First-principles data

Ti₂ScPbBa₂O₉ [P3̄m1, trigonal]; MACE-MPA-0 (machine-learned potential); volume: 13.4 Å³/atom
CrLaCl₂F₄ [I4/mmm, tetragonal], +1% biaxial strain in the (001) plane; DFT (PBEsol); volume: 22.8 Å³/atom
CuPt₁₂Fe₃ [P4/mmm, tetragonal]; hybrid DFT (HSE06) (remark: not the ground state); volume: 14.6 Å³/atom
TiY₄Sb₅ [I4/m, tetragonal]; DFT (r2SCAN); volume: 28.2 Å³/atom
Co₉WVTi [R3m, rhombohedral], -1.2% biaxial strain in the (11-20) plane; PET-OMat-S (machine-learned potential); volume: 11.1 Å³/atom
Ga₅ZnRu₄ [P4/mmm, tetragonal]; SG4; volume: 13.6 Å³/atom
Zn₅Hg₃S₆Te₂ [P3m1, trigonal], -1% uniaxial strain along [0001]; Stillinger-Weber (force field); volume: 23.8 Å³/atom
hcp Al [P63/mmc]; LAK; volume: 15.9 Å³/atom; vs measured: Al (Fm-3m): volume 16.41 Å³/atom (diffraction)
AuNaTe₂ [C2/m, monoclinic]; SOGGA; volume: 30.7 Å³/atom
Li₃Pt₂ [I4/mmm, tetragonal]; DFT (PBEsol); volume: 14.2 Å³/atom
Co₄NbTi [R3m, rhombohedral]; DFT (PBEsol); volume: 11.9 Å³/atom
C₉H₆CrO₃ (benchrotrene) [P2₁/m, monoclinic], at 1 GPa; PET-OMat-S+D3(BJ) (machine-learned potential); volume: 10.2 Å³/atom; vs measured: C9H6CrO3 (P21/m) at ambient pressure: volume 11.10 Å³/atom (100 K, diffraction)